DFT (PBEsol) gives KNaTa2O6 (P4/mmm) (+1.2% biaxial strain in the (110) plane) a calculated minimum direct energy gap of 2.207 eV.
DFT (PBE) predicts that Nowotny–Juza lithium zinc phosphide (+1.5% strain applied along the [110] axis) has a directionally averaged hole effective mass (harmonic mean) of 0.221 m_0, a total energy per atom referenced to zero strain of 1.249 meV/atom and an axial stress under uniaxial loading (tensile positive) of 1.786 GPa.
SevenNet-0 (machine-learned potential) gives CaPtO3 (Cmcm) a formation energy from the elements of -1.61 eV atom⁻¹.
DFT (PBEsol) gives a 2D sheet of NbWS2Se2 a unit-cell parameter a of 3.296 Å, a b-axis length of 5.720 Å, an average distance from each atom to its closest neighbor of 2.451 Å, a thickness between the outermost atoms of 3.245 Å, a minimum first-shell distance around S of 2.395 Å and a maximum first-shell bond length around sulfur of 2.461 Å.
GW (G0W0@PBE) predicts that TiO2 (P42/nmc) (on the lattice of HfO2) has a calculated minimum direct energy gap of 3.238 eV. In the lab, unstrained TiO2 (anatase, I41/amd) shows a smallest direct gap of 3.98 eV (experiment quoted from earlier work).
PET-OMat-S (machine-learned potential) predicts that RuCuAl4 (P4/mmm, no. 123) has a lowest optical-branch frequency at the BZ center (negative for an imaginary mode) of 109.8 cm-1.
PBE+U predicts that Na3SbFe2O6 (C2/m, no. 12) has a total magnetic moment per atom of 0.00 μ_B/atom.
GFN1-xTB (tight binding) gives TiSi6C7 (R3m, no. 160) (+0.75% isotropic strain within the (0001) plane) an effective mass of electrons of 1.64 m_0.